{"compound": "rhombohedral Y8As3PS3", "space_group": "R-3m", "method": "BLYP", "density of states within about 0.4 eV of the Fermi energy [states/eV per atom]": 0.390}
{"compound": "tetragonal BaCa3Mg4Bi8", "space_group": "I4mm", "method": "SevenNet-0 (machine-learned potential)", "volume per atom [Å³/atom]": 31.8}
{"compound": "tetragonal AcZn2VN4", "space_group": "I-42m", "system": "(100)-oriented surface, 5.3 Å thick film", "method": "HSE06", "IP [eV]": 5.15}
{"compound": "tetragonal InPO4", "space_group": "I-4", "method": "MACE-MPA-0 (machine-learned potential)", "Hill shear modulus [GPa]": 11.99, "Young's modulus E in the Hill approximation [GPa]": 29.34, "elastic stiffness coefficient c11 [GPa]": 43.92, "elastic stiffness coefficient c12 [GPa]": -4.74, "elastic stiffness coefficient c13 [GPa]": 13.72, "elastic stiffness coefficient c33 [GPa]": 26.20}
{"compound": "SrH4N2", "space_group": "I41/amd", "method": "HSE06", "theoretical bandgap energy [eV]": 3.76}
{"compound": "Nb5Ru6Pd", "space_group": "Immm", "system": "(001) surface, 19.1 Å film", "method": "r2SCAN", "work function Φ [eV]": 4.59}
{"compound": "YSc4AlN6", "space_group": "Pmmm", "system": "Ti substituting for Sc (site 2 of 2), 1 in 8", "method": "HSE06", "theoretical largest E_g near the Fermi energy [eV]": 0.827, "theoretical highest occupied to lowest unoccupied eigenvalue gap [eV]": 0.000}
{"compound": "orthorhombic Ca2PtP", "space_group": "Amm2", "system": "(010)-oriented surface, 6.4 Å thick film", "method": "r2SCAN", "surface energy [J/m²]": 0.95}
{"compound": "Ni5AgIn9", "space_group": "P31m", "method": "r2SCAN", "density of states within about 0.4 eV of the Fermi energy [states/eV per atom]": 0.291}
{"compound": "monoclinic TaNb4Ga3", "space_group": "C2/c", "system": "neutral Ta vacancy (VTa), 32 atoms per supercell", "method": "PBEsol", "density of states within about 0.4 eV of the Fermi energy [states/eV per atom]": 0.699}
{"compound": "β-MgMoO4", "space_group": "C2/m", "system": "substitutional Ta on the Mo site (TaMo) (site 2 of 2), substitution level 1/4", "method": "PBEsol", "theoretical largest E_g near the Fermi energy [eV]": 3.298, "theoretical highest occupied to lowest unoccupied eigenvalue gap [eV]": 0.000, "experiment": "undoped MgMoO4 (C2/m): band gap = 4.97 eV (single crystal, optical absorption edge)"}
{"compound": "rhombohedral Ag4Al3", "space_group": "R3m", "system": "neutral Ag on the Al site (AgAl) (site 2 of 3), 28 atoms per supercell", "method": "PBEsol", "density of states within about 0.4 eV of the Fermi energy [states/eV per atom]": 0.289}
{"compound": "cubic Si4Sn3Ge", "space_group": "P-43m", "system": "substitutional Ga on the Si site (GaSi), dopant: Ga, 25%", "method": "r2SCAN", "a [Å]": 5.928, "average bond length at the dopant site (4 nearest neighbors) [Å]": 2.585, "relative change in volume per atom [%]": 1.475}
{"compound": "Y2C", "system": "(10-11)-oriented film, thickness: approx. 9 Å", "method": "LDA", "density of states within about 0.2 eV of the Fermi energy [states/eV per atom]": 1.045}
{"compound": "Y8C4Bi", "space_group": "C2/m", "system": "(110) surface, 6.9 Å film", "method": "optB88-vdW", "work function Φ [eV]": 2.23}
{"compound": "Cs3NaPb4", "space_group": "P21/m", "system": "As substituting for Pb (5-fold site), 1 in 16", "method": "HSE06", "remark": "doubtful: it includes the strain energy of another functional's geometry", "substitutional energy [eV]": 0.33}
{"compound": "tetragonal VFeGa", "space_group": "I4mm", "system": "(110)-oriented surface, 18.1 Å thick film", "method": "HSE06", "theoretical bandgap energy [eV]": 0.00}
{"compound": "trigonal Hf2ZrTi2S10", "space_group": "P3m1", "system": "substitutional Br on the S site (BrS) (site 8 of 10), substitution level 1/30", "method": "r²SCAN+rVV10", "remark": "doubtful", "net spin magnetisation per cell [Bohr magnetons]": 0.435, "maximum local spin moment [Bohr magnetons]": 0.062}
{"compound": "Zr2Ni3Sn2", "space_group": "R3m", "system": "(11-20) surface, 6.5 Å film", "method": "HSE06", "work function Φ [eV]": 4.11}
{"compound": "tetragonal LaNiAgSi2", "space_group": "P4/nmm", "method": "PET-OMat-S (machine-learned potential)", "remark": "without LO-TO splitting", "top zone-centre optical mode [1/cm]": 329}
{"compound": "4H-SiC", "method": "HSEsol", "theoretical bandgap energy [eV]": 3.08, "experiment": "band gap = 3.27 eV (4H, indirect)"}
{"compound": "tetragonal Ca4In2O", "space_group": "I4_1/amd", "method": "SevenNet-0 (machine-learned potential)", "remark": "doubtful: it relaxed to a cell whose proportions differ from the given one's by over 8%; without LO-TO splitting", "top zone-centre optical mode [1/cm]": 302}
{"compound": "tetragonal Co4IrPtPd2Si4", "space_group": "I-42m", "method": "OFR2", "density of states within about 0.4 eV of the Fermi energy [states/eV per atom]": 0.770}
{"compound": "tetragonal BaCdBiF", "space_group": "P4/nmm", "system": "(100)-oriented surface, 4.6 Å thick film", "method": "rev-vdW-DF2", "IP [eV]": 3.41}
{"compound": "Sr4Zn3Ge", "space_group": "Pmm2", "method": "HSE06", "density of states within about 0.4 eV of the Fermi energy [states/eV per atom]": 0.581}
{"compound": "epsilon-InSe", "space_group": "P-6m2", "system": "Re substituting for In (site 1 of 2), 25% Re", "method": "LDA", "theoretical highest occupied to lowest unoccupied eigenvalue gap [eV]": 0.000}
{"compound": "rhombohedral CdHgO2", "space_group": "R-3m", "system": "(11-20)-oriented surface, 3.5 Å thick film", "method": "HSE06", "surface energy [J/m²]": 0.29}
{"compound": "tetragonal SrMg2PtGa", "space_group": "I4mm", "system": "(100)-oriented surface, 6.6 Å thick film", "method": "r2SCAN", "work function Φ [eV]": 3.35}
{"compound": "BaB6", "space_group": "Pm-3m", "system": "(110) surface, 9.0 Å film", "method": "r2SCAN", "work function Φ [eV]": 4.54, "experiment": "BaB6 (Pm-3m): work function = 3.45 eV (Richardson constant 16 A/cm2K2)"}
{"compound": "orthorhombic SrCrO4", "space_group": "Imma", "method": "DD-PBE0", "theoretical bandgap energy [eV]": 5.51, "experiment": "SrCrO4 (monazite-type, P21/c): band gap = 2.45 eV (optical absorption)"}
{"compound": "HfVS2Te2", "space_group": "P2/m", "system": "sheet, 1 layer", "method": "HSEsol", "magnetic moment per atom [μB/atom]": 0.26}
{"compound": "trigonal La3RhAg2In3", "space_group": "P31m", "system": "substitutional Sn on the In site (SnIn), substitution level 1/9", "method": "WC", "density of states within about 0.4 eV of the Fermi energy [states/eV per atom]": 0.864}